monoclinic CoNiSi4 (C2/m, monoclinic), -3.6% uniaxial deformation along [100] | PET-OMat-S (machine-learned potential) | mean atomic volume: 12.8 Å³/atom
orthorhombic TiSi (Cmmm, orthorhombic) | DFT-LDA | mean atomic volume: 13.8 Å³/atom
tetragonal NaInTe2 (I4/mcm, tetragonal), under 2 GPa pressure | DFT (PBEsol) | mean atomic volume: 27.9 Å³/atom [observed: NaInTe2 (I4/mcm) at ambient pressure: volume = 31.53 Å³/atom (diffraction)]
NiSi2 (Fm-3m) | DFT (PBEsol) | mean atomic volume: 13.0 Å³/atom [observed: volume = 13.17 Å³/atom (diffraction)]
HfGe2SiO8 (C2/m) | DFT-LDA | mean atomic volume: 9.5 Å³/atom
orthorhombic Pb3ZrSn2O9 (Pmm2, orthorhombic) | MACE-MPA-0 (machine-learned potential) | mean atomic volume: 14.6 Å³/atom
cubic PbCl2 (Fm-3m, cubic) | DFT (PBEsol) (remark: doubtful) | mean atomic volume: 27.6 Å³/atom [observed: PbCl2 (Pnma): volume = 25.91 Å³/atom (diffraction)]
fcc Ir (Fm-3m, cubic) | DFT (PBEsol) | mean atomic volume: 14.1 Å³/atom [observed: volume = 14.15 Å³/atom (diffraction)]
rocksalt NbN | DFT (PBE) | mean atomic volume: 10.9 Å³/atom [observed: volume = 10.57 Å³/atom (diffraction)]
Ru2CoPtSi8 (R-3m) | DFT (PBEsol) | mean atomic volume: 14.6 Å³/atom
wurtzite CdTe (P63mc, hexagonal) | revPBE | mean atomic volume: 37.1 Å³/atom [observed: CdTe (F-43m): volume = 34.01 Å³/atom (diffraction)]
Ag (Im-3m) | PET-OMat-S (machine-learned potential) | mean atomic volume: 17.9 Å³/atom [observed: Ag (Fm-3m): volume = 16.87 Å³/atom (diffraction)]
monoclinic W3MoTe8 (Pm, monoclinic) | PBE+D3(BJ) | mean atomic volume: 24.6 Å³/atom
monoclinic Sb4S4BrI3 (Pm, monoclinic), +0.5% uniaxial deformation along [001] | PBE+D3(BJ) | mean atomic volume: 28.3 Å³/atom
orthorhombic HfGeO4 (Cmmm, orthorhombic) | MACE-MPA-0 (machine-learned potential) | mean atomic volume: 11.2 Å³/atom [observed: HfGeO4 (I41/a): volume = 10.34 Å³/atom (diffraction)]
orthorhombic HfNb7C2N6 (Pmm2, orthorhombic), (100) plane strained biaxially by -3.6% | DFT (r2SCAN) | mean atomic volume: 10.4 Å³/atom
InGaNAs (P3m1) | AM05 | mean atomic volume: 19.2 Å³/atom
orthorhombic RuFe (Cmmm, orthorhombic), under 12 GPa pressure | DFT (PBE) | mean atomic volume: 12.5 Å³/atom
hexagonal Ta5N6 (P63/mcm, hexagonal) | PET-OMAD-S (machine-learned potential) | mean atomic volume: 10.9 Å³/atom [observed: volume = 10.92 Å³/atom (diffraction)]
marcasite FeTe2 (Pnnm) | r²SCAN+SOC | mean atomic volume: 21.2 Å³/atom [observed: volume = 21.44 Å³/atom (diffraction)]
hexagonal BN (P-6m2, hexagonal), (0001) plane strained biaxially by -0.8% | rev-vdW-DF2 | mean atomic volume: 8.7 Å³/atom [observed: unstrained BN (F-43m): volume = 5.91 Å³/atom (diffraction)]
tetragonal Sr2CdAlBi4 (I-4m2, tetragonal) | DFT-LDA | mean atomic volume: 28.7 Å³/atom
hexagonal YSeH (P-6m2, hexagonal), (0001) plane strained biaxially by +1.5% | revPBE | mean atomic volume: 17.4 Å³/atom
trigonal MgZnO2 (P3m1, trigonal), (0001) plane strained biaxially by +1% | DFT (PBE) | mean atomic volume: 12.4 Å³/atom